| formula | space group | case | theory | remark | result | experiment |
|---|---|---|---|---|---|---|
| rhombohedral Bi2Se3 | - | - | HSE06 | - | calculated E_gap 0.59 eV | band gap = 0.28 eV (tetradymite type) |
| zinc blende HgTe | - | - | RPBE | - | average volume per atom 38.1 Å3/atom | volume = 33.50 Å³/atom (diffraction) |
| alpha-MgCl2 | - | neutral chlorine vacancy, 36-atom supercell, Mg-rich conditions | PBE+D3(BJ) | - | ΔEf 1.66 eV | - |
| GeSnC2 | R3m | - | GGA-PBE | - | electronic density of states near the Fermi level (within about 0.2 eV) 0.062 states/eV per atom | - |
| GeSb2S2Te2 | #160 | two-dimensional crystal, 1L nanosheet | rVV10 | - | formation energy per atom -0.12 eV atom⁻¹ | - |
| Nb3Br8 | R-3m | sheet, 2 layers | PW91 | - | valence band maximum below the vacuum level 4.36 eV | - |
| GePtS2Se2 | #10 | two-dimensional crystal, 1L nanosheet | SevenNet-0 (machine-learned potential) | doubtful: it includes the strain energy of another functional's geometry | formation energy per atom -0.31 eV atom⁻¹ | - |
| Na2SO4-V(010) slab | - | film thickness 9.8 Å | rSCAN | - | conduction band minimum below the vacuum level 1.84 eV | - |